DFT results

As measured, unstrained MgSiO3 (enstatite, Pbca) has a band gap of 8.8 eV (300 K, normal-incidence specular reflectance). When ilmenite-type MgSiO3 (+1.5% [1-100] uniaxial strain) is calculated with rev-vdW-DF2, the theoretical band gap is 6.0 eV. When TiSe3 (P21/m, #11) is calculated with HISS, the theoretical band gap is 0.7 eV. We ran HSE06 on Ag5LaF8 (I-4m2, #119) and found that its theoretical band gap is 2.8 eV. Experiment gives unstrained SnS (alpha-SnS, orthorhombic Pnma) a band gap of 1.05 eV. When α-SnS (Pnma) (+2% biaxial strain in the (100) plane) is calculated with HSE06, the theoretical band gap is 1.7 eV. We ran B1WC on AlGaInN3 (P3m1, #156) and found that its theoretical band gap is 1.9 eV. When AsTe2 (C2/m, #12) is calculated with PBEsol+D3, the theoretical band gap is 0.0 eV. When unstrained ScB2 (P6/mmm) is measured, the band gap is 0 eV (a metal, no gap). When AlB2-type ScB2 (P6/mmm, #191) (+1.6% biaxial strain parallel to (0001)) is calculated with HSE06, the theoretical band gap is 0.0 eV. In the lab, TaIrGe (cubic half-Heusler (LiAlSi-type), F-43m) shows a band gap of 1.64 eV (ceramic, 300 K, UV-vis diffuse reflectance). We ran mBEEF on TaIrGe (P-6m2) and found that its theoretical band gap is 0.0 eV.